First-principles data

Q: What does RPBE//rev-vdW-DF2 give for HCN(a) → CN(a) + H(a) on the Rh(111) facet?
A: The ETS − EIS, with the adsorbed reactant as initial state is 0.86 eV and the Ea,app (from the gas-phase reactant) is 0.07 eV.

Task: estimate the r2SCAN+rVV10 result for Ti-doped monoclinic Hf0.5Zr0.5O2 (P21/c) with 12.5% of cation sites substituted (polar-phase (001) in-plane lattice, ε∥ = +2%, this phase in its lowest-energy epitaxial orientation, single quasirandom Hf14Zr14Ti4O64 supercell).
Answer: effective coordination number of Ti 5.8, average bond length lav of Ti 2.006 Å, effective coordination number of Hf 6.7, average bond length lav of Hf 2.121 Å, effective coordination number of Zr 6.6 and average bond length lav of Zr 2.131 Å

Q: What does optB88-vdW//rev-vdW-DF2 give for CH3CH2CH3 adsorbed on Si-terminated tetragonal MoSi2(112) (remark: the same calculation in rev-vdW-DF2 missed its lab check on binding energies)?
A: The G_ads (harmonic), 10 Pa, 200 °C is 0.68 eV, the G_ads (harmonic), 10 Pa, 300 °C is 0.89 eV and the G_ads (harmonic), 10 Pa, 400 °C is 1.09 eV.

Q: What does transition-state theory on optB88-vdW//r2SCAN+rVV10 (no better than guessing on published processes) give for the initial uptake of pentakis(dimethylamido)tantalum after the inhibitor bis(dimethylamino)dimethylsilane (100 Pa; a full layer wherever it stays) on uncovered Cu(111) compared with a SiOCH surrogate, methylated amorphous SiO2 carrying 2.8 Si-bound CH3 and 1.4 OH per nm² (10 Pa precursor partial pressure) (remark: r2SCAN+rVV10 missed its lab check on sticking probabilities; first steps on ideal surfaces, not a film's selectivity; one patch of a glass that a learned potential made; the slab may have a lower form; this approach missed its lab check on selectivity; uptake on Cu(111) may be too high; uptake on SiOCH is rough)?
A: The log10 of the ratio of the uptake rate on Cu(111) to that on SiOCH at 150 °C is 6.6, the log10 of the ratio of the uptake rate on Cu(111) to that on SiOCH at 250 °C is 6.3 and the log10 of the ratio of the uptake rate on Cu(111) to that on SiOCH at 350 °C is 5.8.

Q: What does r2SCAN with half a core hole give for an O atom (neighbours Zn at 1.95 Å (which has 4 O), Zn at 2.07 Å (4 O), Zn at 2.08 Å (4 O), In at 2.11 Å (5 O); 2.44 Å from the defect) at an O vacancy (charge 0; the missing O was bonded to 3 In and 1 Zn; nearest metals In at 2.0 Å, In at 2.0 Å, In at 2.7 Å, Zn at 2.7 Å and Zn at 2.9 Å) in amorphous ternary oxide containing indium and zinc in a mole ratio of 1 to 3 (broadening = 1 eV, energy calibrated to expt. ZnO peak) (remark: not checked against measurements; a learned potential made the glass; it may ionize in a larger cell)?
A: The oxygen K-edge photoabsorption cross section at peak 1 of 2 is 1.35 Mb and the O K-edge XAS intensity at the top of peak 2 of 2 (as a cross section) is 0.48 Mb.

Task: estimate the ωB97M-V/SMD//B3LYP-D4 result for Si–O scission by HF(aq) in [SiF3-OB(OH)3]⁻ (borosilicate glass model) (explicit solvation by 3 further H2O, 1 mol dm⁻³ etchant, by an associative mechanism) (remark: this method missed its lab check; the change with temperature is unreliable).
Answer: activation free energy at 80 °C (largest rise from the reactants or any earlier minimum) 29.0 kJ/mol and decadic logarithm of the Eyring–Polanyi rate per bond in s⁻¹ at 80 °C with etchant at 1 mol dm⁻³ 8.6

Q: What does RPBE//r2SCAN+rVV10 give for the reaction benzotriazole → C6H4N3* + H* (by N-H scission) on pristine Mo(110) (1.12 nm² surface unit cell) (remark: not checked against measurements)?
A: The annealed-surface reaction energy, separated reactants to adsorbed products is -2.05 eV.

Task: estimate the ωB97M-V/C-PCM//B3LYP-D4 result for the aqueous cleavage of the In-O bond of In(OH)2(H2O)-OSn(OH)3 (a cluster model of an oxide of In, Ga, Zn or Sn, such as IGZO or ITO) by oxalic acid (3 extra explicit H2O, [etchant] = 1 M, incoming ligand coordinates to the metal first) (remark: this method missed its lab check; the change with temperature is unreliable; the metal has fewer neighbors than in many solids, so may react far more easily than its film; the metal may hold too few waters; ωB97M-V's barriers on metals are below measured ones; forms with a further bridge, which can be much lower, were left out).
Answer: decadic logarithm of the Eyring–Polanyi rate per bond in s⁻¹ at 80 °C with etchant at 1 mol dm⁻³ 2.9

Q: What does PBEsol with spin–orbit coupling + Landauer transport give for O-doped Σ5 (210)[001] symmetric tilt grain boundary in fcc Ir (interstitial solute, 6.05×10¹⁴ atoms/cm²) (remark: the same calculation in r2SCAN missed its lab check on pure metals' clean boundaries; the solute changed the boundary's structure)?
A: The change in specific resistance relative to the clean grain boundary is 0.202 fΩ m², the area-specific resistance is 0.701 fΩ m², the electron reflection coefficient R (mean) is 57.8 % and the Landauer G/A is 0.8251 ×10¹⁵ S/m².

Q: What does RPBE//rev-vdW-DF2 give for Al-terminated Al3Ti(110) with an adlayer of C6H6 (1.87 nm² surface supercell) (remark: not checked against measurements; a forced packing, past saturation)?
A: The mean adsorption energy (per adsorbate, negative for favorable adsorption) at a surface density of 3.2 nm⁻² is 1.23 eV.

Task: estimate the B3LYP-D4/C-PCM with no outer waters result for [Cu(C4H3O6)(H2O)3]⁻ dissolved in water (square pyramidal, doublet, ligand bound by 1 alcohol O and 1 carboxyl O, protonated at alcohol O; ligand, in any protonation state: L-tartrate).
Answer: highest ν_harm 3840 cm⁻¹

In experiments on CdTi2 (I4/mmm), a = 2.865, c = 13.42 Å (powder, X-ray diffraction).
Task: estimate the RPBE result for CdTi2 in I4/mmm.
Answer: lattice constant a 2.895 Å and lattice parameter c 13.682 Å

Task: estimate the ωB97M-V//ωB97X-D3(BJ) result for gaseous CuCl(NH3) (name: amminechlorocopper).
Answer: ΔE for cation relaxation from the neutral equilibrium structure -0.07 eV and anion relaxation energy (E_relaxed − E_neutral geometry) -0.01 eV

Q: What does HSE06 at r2SCAN's lattice give for Zr-site Si paired with an interstitial H atom in monoclinic zirconia (charge +1, C1 symmetry, local vibrational mode: the 2nd highest of 6, a bend or wag of H across its bond to O)?
A: The mode frequency (harmonic) is 1098 cm⁻¹.

Task: estimate the r2SCAN molecular dynamics result for the Si knock-on in silicon carbide in P63mc (primary knock-on atom with 4 bonds to C on one of the crystallographically distinct 4H sites, supercell of 192 atoms at 0 K, launched in the [0.71 0.07 -0.78 1] direction, 22° from head-on to a bonded atom, along a line missing the carbon atom 1.8 Å ahead by 0.7 Å).
Answer: maximum PKA displacement at a recoil energy of 11.9 eV 0.98 Å, maximum PKA displacement at a recoil energy of 17.2 eV 1.32 Å, maximum PKA displacement at a recoil energy of 20.6 eV 1.63 Å, maximum PKA displacement at a recoil energy of 24.8 eV 2.14 Å, maximum PKA displacement at a recoil energy of 29.7 eV 2.42 Å and maximum PKA displacement at a recoil energy of 35.7 eV 2.59 Å

Q: What does r2SCAN give for an O atom (bonded to 1 In, 1 Ga and 1 Zn; 2.85 Å from the defect) at an O vacancy holding one H (charge -1; as H on metal; the missing O was bonded to 1 In, 1 Ga and 1 Zn; nearest metals In at 1.7 Å, Zn at 1.8 Å, Ga at 2.3 Å, In at 3.7 Å and In at 4.2 Å) in low-density amorphous structure of InGaZnO4 at 4.75 grams per cubic centimetre (remark: not checked against measurements; a learned potential made the glass; metals trap two of the electrons, and in HSE06 such forms are almost never as stable as charge +1; without the cell's charged background, about 0.2 eV higher per unit of positive charge; with the core hole its sign may differ)?
A: The initial-state O 1s core-level shift (CLS) from the mean O binding energy in the defect-free film is -0.34 eV and the O 1s BE shift (initial state only, same atom, defective minus pristine) is 0.15 eV.

Q: What does a collision-limit estimate on r2SCAN-D4//PBE0-D3(BJ) give for the gas-phase reaction Hf(nPr)4 → Hf(nPr)3 + nPr (remark: not checked against measurements)?
A: The upper-limit estimate of log10(k∞ / s⁻¹) at T = 200 °C is -12.1, the upper-limit estimate of log10(k∞ / s⁻¹) at T = 300 °C is -6.4 and the upper-limit estimate of log10(k∞ / s⁻¹) at T = 400 °C is -2.4.

Q: What does PBE0-D3(BJ)//ωB97X-D3(BJ) give for the gas-phase addition of BH3 to MoO2Cl2 to form MoH(O)(BH2O)Cl2 (remark: not checked against measurements)?
A: The H(products) − H(reactants) at 298 K is -87.1 kJ/mol.

Task: estimate the ωB97M-V//ωB97X-D3(BJ) result for the reactant complex of the gas-phase protolysis SnCl4 + N2H4 → Sn(NH2NH)Cl3 + HCl (singlet) (remark: not checked against measurements).
Answer: enthalpy relative to the separated reactants at 298 K -74.0 kJ/mol

Task: estimate the r2SCAN result for the fcc Cu(111)/bcc Ta(110)/fcc Cu(111) sandwich with 4 atomic layers of Ta (stacking sequence from the bottom, 14:10:14 surface-cell match, coherency strain at most 2.1%, relative azimuthal rotation of close-packed rows between neighbours 9° then 9°, twin relationship between the leads) (remark: this method missed its lab check; an idealized interface).
Answer: adhesion energy per unit area between the Ta and the upper Cu 3.49 J m-2

Q: What does r2SCAN give for C on O's site next to Mg on Si's site in alpha-quartz SiO2 in P3221 (charge 0, C1 symmetry, atom: the defect's C, with 1 O and 1 Si as neighbours) (remark: the ground state's spin is unsure)?
A: The on-site force constant along the stiffest axis (all other atoms fixed) is 50.2 eV/Å², the on-site force constant along the intermediate principal axis (all other atoms fixed) is 7.76 eV/Å² and the on-site IFC (softest axis, other atoms fixed) is 3.49 eV/Å².

Task: estimate the r2SCAN result for Pd substituted at the Ru position in non-crystalline Ru50Ta50 (site average) (remark: a learned potential made the glass).
Answer: Bader partial charge of palladium -0.92 e, Bader volume of Pd 16.6 Å³, magnetic moment of Pd 0.0 μ_B and nearest-neighbour distance from Pd 2.57 Å

Task: estimate the LAK with a full core hole on r2SCAN geometries result for an O atom (neighbours Ga at 1.85 Å (which has 4 O), Ga at 1.85 Å (4 O), Ga at 2.25 Å (5 O)) in Ga2O3 with an amorphous structure (quenched structure 1, no defects, broadening of 1 eV, energy axis shifted so the ZnO peak matches experiment) (remark: not checked against measurements; a learned potential made the glass).
Answer: oxygen K-edge photoabsorption cross section at peak 1 of 3 1.15 Mb, O K-edge XAS intensity at the top of peak 2 of 3 (as a cross section) 0.86 Mb and σ_peak (O K-edge XAS, peak 3 of 3) 0.35 Mb

Q: What does DD-PBE0 on HSE06 geometries give for a Ge monovacancy paired with an interstitial H atom in rutile germanium dioxide (charge -2, spin 1/2, about Cs symmetry, nucleus: Ge with 6 O at 1.78 to 1.95 Å, 3.37 Å from the atom with the most spin, mean of 2 alike)?
A: The ⁷³Ge quadrupolar coupling constant is 44.7 MHz and the Voronoi atomic spin population ρ is -0.001 electrons.